Within r2SCAN, Ba2Nb4O7 (space group I4/mmm, No. 139) is found to have a K0 of 163 GPa.
Within r2SCAN, NiCuSb2 (space group P-3m1) is found to have a K0 of 102 GPa.
The (001) facet of TaSiSb (space group P4/nmm, No. 129) was studied in r2SCAN (remark: on (001), next to Sb and Ta), where its ΔE‡_diss from H2(g) (r²SCAN) equals 1.07 eV, its r2SCAN TS energy for H2 dissociation relative to the gas-phase molecule and clean surface equals 1.07 eV and its r²SCAN co-adsorption energy of adjacent H2 fragments equals 0.64 eV.
Within HSE06, MgWO4·H2O (space group P-1) is found to have a calculated E_gap of 6.50 eV.
Within r2SCAN, ReIr (space group Pmma, No. 51) is found to have a volume per atom of 14.3 Å³/atom.
RaCdSiTe4 (space group Ama2, No. 40) was studied in r2SCAN+rVV10, where its formation energy from the elements equals -0.79 eV atom⁻¹.
Within r2SCAN+rVV10, NaRu4Ga2Al3 (space group P4/mmm, No. 123) is found to have a net magnetization of 0.00 Bohr magnetons per atom.
Within r2SCAN, NiCuBe2 (space group Fm-3m) is found to have a K0 of 174 GPa.
Within r2SCAN, PbLaRhTiO6 (space group Pc, No. 7) is found to have a volume per atom of 12.2 Å³/atom.
Within r2SCAN, the (20-25) facet of Ac2B15 (space group R-3m, No. 166) is found to have a surface energy of 1.87 J/m2.
The (203) facet of LaTaC2 (space group Pnma, No. 62) was studied in r2SCAN (remark: perhaps lowered by a distortion), where its surface energy equals 1.43 J/m2.
WReON3H2 (space group Pm) was studied in the RPA on parting layers (on PBEsol's orbitals, with r2SCAN+rVV10's spacing and relaxation), where its exfoliation energy per unit area at the RPA level equals 93.3 meV Å⁻².
The (011) facet of Mn2Os3Si (space group Immm, No. 71) was studied in r2SCAN, where its surface energy equals 3.11 J/m2.
MgHfSe3 (space group R-3) was studied in r2SCAN+rVV10, where its K0 equals 68 GPa.
La2PtSe2 (space group Pnma, No. 62) was studied in r2SCAN+rVV10, where its mass per unit volume equals 7.62 g/cm3, its signed distance to the hull of all other phases (positive above) equals 124 meV atom⁻¹ and its atomization energy per atom equals 5.83 eV atom⁻¹.
monostrontium ruthenate (space group Cmcm, No. 63) was studied in r2SCAN, where its elastic shear modulus equals 81 GPa and its modulus of elasticity in tension equals 208 GPa. Measurements on SrRuO3 (Pnma) find a shear modulus of 60.1 GPa (sound velocities) and a Young's modulus of 161 GPa (sound velocities).
Within r2SCAN+rVV10, AlSi2C2N (space group P3m1, No. 156) is found to have a mass per unit volume of 3.24 g/cm3, a signed distance to the hull of all other phases (positive above) of 34 meV atom⁻¹ and an atomization energy per atom of 6.34 eV atom⁻¹.
Within HSEsol, Ba24In15SbP32 (space group P1) is found to have a formation energy from the elements of -0.94 eV atom⁻¹.
Within r2SCAN+rVV10, KHTe2O6F2 (space group P1) is found to have a STH level depth of 2.16 eV and a STH binding energy of 1.08 eV.
Within r2SCAN, Nb2Ni3Si (space group R-3m) is found to have an average formation energy E_f for a vacancy set of 2.41 eV.
RbLa4Sb2AsTe2 (space group R3m, No. 160) was studied in r2SCAN+rVV10, where its net magnetization equals 0.00 Bohr magnetons per atom.
Within r2SCAN, Ti2W2AlC3 (space group P-6m2, No. 187) is found to have an elastic shear modulus of 144 GPa and a modulus of elasticity in tension of 365 GPa.
Ca3Hf5C5O3 (space group P4/mmm, No. 123) was studied in PBEsol, where its K0 equals 180 GPa.
The (10-10) facet of HfCo2 (space group P63/mmc, No. 194) was studied in r2SCAN, where its WF equals 3.77 eV.